First-principles data

[PBEsol] SnSiC2 (space group R3m), +2.4% biaxial strain in the (0001) plane: lattice parameter a = 3.402 Å, c-axis lattice parameter = 16.26 Å, calculated density = 5.221 g/cm3, average nearest-neighbor distance = 1.969 Å, minimum first-shell distance around C = 1.856 Å, first-shell C bond distance (max.) = 2.200 Å
[PBE+U] K2NiAs2O7 (space group P21212): volume = 17 Å3/atom
[rigid-ion Morse (force field)] cubic SrTiO3, uniaxial [110] strain of -1%: volume = 12 Å3/atom [measured: unstrained SrTiO3 (Pm-3m): volume 11.85 Å³/atom (diffraction)]
[PBEsol] NbCrAlC (space group P-6m2), +0.8% biaxial strain in the (11-20) plane: DOS within ~0.2 eV of E_F = 0.669 states/eV per atom, elastic strain energy = 1.841 meV atom⁻¹, mean biaxial stress (tension positive) = 3.094 GPa
[PBE] thortveitite-type Cd2As2O7: calculated density = 5.117 g/cm3, average nearest-neighbor distance = 1.805 Å, lattice parameter a = 7.107 Å, lattice parameter b = 9.214 Å, c-axis lattice parameter = 4.936 Å, cell angle beta (conventional cell) = 102.2 deg [measured: a = 6.945, b = 9.037, c = 4.853 Å (X-ray diffraction, on the paper's own axes)]
[PBE] GeSi4C4Sn (space group P3m1), +1.6% biaxial strain in the (11-20) plane: volume = 14 Å3/atom
[AM05] LaCo5 (space group P6/mmm), in the LaPt5 lattice: net magnetization = 1.3 Bohr magnetons per atom [measured: unstrained LaCo5 (CaCu5 type, P6/mmm): saturation moment per atom 1.18 μB (4.2 K)]
[GW (G0W0@PBEsol)] alpha-quartz BeF2 (space group P3121): computed direct band gap = 13.02 eV
[LDA] AgCuCr2Se4 (space group Cm), biaxially strained by +1% in the (001) plane: volume = 19 Å3/atom
[PBE] cubic SrVO3 (space group Pm-3m), under 12 GPa (remark: doubtful): largest local magnetic moment (spin contribution) = 0.242 Bohr magnetons
[PBE+U] Y2Mn2S7 (space group Fd-3m), moments aligned ferromagnetically: net magnetization = 0.6 Bohr magnetons per atom
[vdW-DF-cx] Al2NP (space group R3m) (remark: without LO-TO splitting): highest Γ-point phonon frequency = 631 cm^-1
[LDA] ZrS2 (space group P-3m1), biaxially strained by -1% in the (0001) plane: CBM effective mass = 0.49 m0
[PBEsol] Mg2SSe (space group P-4m2), uniaxial [110] strain of +1%: elastic strain energy = 0.200 meV atom⁻¹, stress along the uniaxial loading direction (positive for tension) = 0.274 GPa
[LDA] MnFe4B2P (space group I4/mcm): DOS within ~0.4 eV of E_F = 1.077 states/eV per atom, spin polarization ratio near the Fermi energy = -14.75 %, largest local magnetic moment (spin contribution) = 1.651 Bohr magnetons
[PET-MAD-S 1.6 (machine-learned potential)] MgSnSiO5 (space group Amm2), uniaxial [001] strain of +2.4%: elastic strain energy = 4.138 meV atom⁻¹, stress along the uniaxial loading direction (positive for tension) = 4.958 GPa